Computed values

## Rb2SmScTe4 [R-3m]
DFT (PBEsol) results
volume: 35.1 Å3/atom

## CsPF6 [Pa-3]
r2SCAN0 results
magnetization M: 0.00 μB per atom

## NaBaSb [P6̄2m]
DFT (r2SCAN) results
crystal density: 4.39 g/cm3
energy above the convex hull of competing phases: -76 meV/atom
cohesive energy Ec: 2.96 eV/atom

## Li₄AlOsO₆ [C2]
DFT (r2SCAN) results
crystal density: 5.47 g/cm3
energy above the convex hull of competing phases: -6 meV/atom
cohesive energy Ec: 5.12 eV/atom

## LuTaO₄ [Pnc2]
hybrid DFT (HSE06) results
ΔHf: -3.32 eV/atom

## CaAl2O4 [Fd-3m]
r2SCANh results
volume: 10.7 Å3/atom
lab value: CaAl2O4 (P21/c): volume 12.76 Å³/atom (diffraction)

## LiCr₂H₆ [P4₂/mnm]
DFT (r2SCAN) results
volume: 8.2 Å3/atom

## KAuH₆ [R3̄m]
DFT (r2SCAN) results
crystal density: 3.87 g/cm3
energy above the convex hull of competing phases: 126 meV/atom
cohesive energy Ec: 2.31 eV/atom

## Zr₅CdPb₃ [P6₃/mcm]
DFT (r2SCAN) results
magnetization M: 0.00 μB per atom

## Tm₄SiN₃ [P6₃/mmc]
DFT (r2SCAN) results
remark: 4f moments left out
magnetization M: 0.00 μB per atom

## RhPtGe [Pnma]
DFT (r2SCAN) results
crystal density: 14.00 g/cm3
cohesive energy Ec: 5.44 eV/atom
total DOS at the Fermi energy: 0.522 per eV per atom

## Na₆ZnO₄ [P6₃mc]
hybrid DFT (HSE06) results
calculated minimum direct band gap: 3.18 eV

## YCo₃B₂ [P6/mmm], spin-paired calculation
DFT (r2SCAN) results
crystal density: 7.46 g/cm3
cohesive energy Ec: 5.50 eV/atom
total DOS at the Fermi energy: 0.55 per eV per atom

## Cs₂Co₂O₃(O₂) [P2₁/c]
r2SCAN+U results
volume: 17.8 Å3/atom

## In4As2Se3 [P3m1]
r2SCAN+rVV10 results
magnetization M: 0.00 μB per atom

## Sm₃Zn₁₁ [Immm]
DFT (PBE) results
remark: 4f moments left out
magnetization M: 0.00 μB per atom

## ScIrS3 [R-3]
DFT (r2SCAN) results
ΔHf: -1.25 eV/atom

## Sr₂NiH₄ [Pnma]
DFT (r2SCAN) results
calculated bandgap energy: 1.62 eV

## MnCN₂ [P6₃/mmc]
hybrid DFT (HSE06) results
calculated bandgap energy: 3.46 eV
lab value: MnCN2 (R-3m): band gap 3.4 eV (powder, 295 K, N K-edge X-ray emission and absorption)

## CaMgAg₂ [Fm3̄m]
DFT (PBE) results
ΔHf: -0.27 eV/atom

## FeIr₃Ga₂ [P3̄m1]
DFT (PBE) results
volume: 14.1 Å3/atom

## CrClF₂ [I4₁/amd]
r2SCAN+U results
crystal density: 2.75 g/cm3
energy above the convex hull of competing phases: 33 meV/atom

## Cs₃Li₂Hf₂Cl₁₃ [C2]
r2SCAN+rVV10 results
magnetization M: 0.00 μB per atom

## KFeF4 [Cmcm]
r2SCAN linear response results
spin-wave bandwidth (linear response): 49 meV
linear-response Curie–Weiss temperature ΘCW: -425 K
linear-response magnon speed: 21.6 km/s
lab value: KFeF4 (phase not stated): Curie-Weiss temperature -250 K (approximate value)

## SrAl₂Se₄ [I422]
r2SCAN+rVV10 results
ΔHf: -1.45 eV/atom

## Cs2P4O11 [C2]
DFT (r2SCAN) results
crystal density: 3.01 g/cm3
cohesive energy Ec: 5.02 eV/atom

## PtSCl [C2/m]
r2SCAN+D4 results
ΔHf: -0.51 eV/atom

## Ba₃Dy₄O₉ [R3̄c]
DFT (r2SCAN) results
ΔHf: -3.51 eV/atom

## Ba2LaSc2NbO9 [P-3m1]
derived from the RPA on formation and cohesion (on PBEsol's orbitals) results
RPA-calculated energy of formation per atom of oxygen: -5.72 eV

## NdTe3 [Cmcm]
r2SCAN+rVV10 results
ΔHf: -1.16 eV/atom

## Sr₂MgPoO₆ [P2₁/c]
DFT (r2SCAN) results
r2SCAN high-frequency relative permittivity: 4.02

## NaCaAs [Pnma]
hybrid DFT (HSE06) results
calculated minimum direct band gap: 1.77 eV